Computed values

revPBE run on chrysoberyl (beryllium aluminate) finished: volume = 8.5 Å3/atom; vs measured: volume = 8.14 Å³/atom (diffraction)
OFR2 run on Ag8 S6 Si1 (Pna21) (remark: it relaxed far from the starting structure) finished: volume = 19.2 Å3/atom; vs measured: volume = 19.59 Å³/atom (diffraction)
MACE-MPA-0 (a learned potential that was trained on PBE), at its own relaxed structure and not DFT's run on Lu5In3 (P63/mcm) finished: volume = 27.2 Å3/atom
rVV10 run on perovskite YTiO3 (Pnma) finished: volume = 11.8 Å3/atom; vs measured: volume = 11.47 Å³/atom (127 K, diffraction)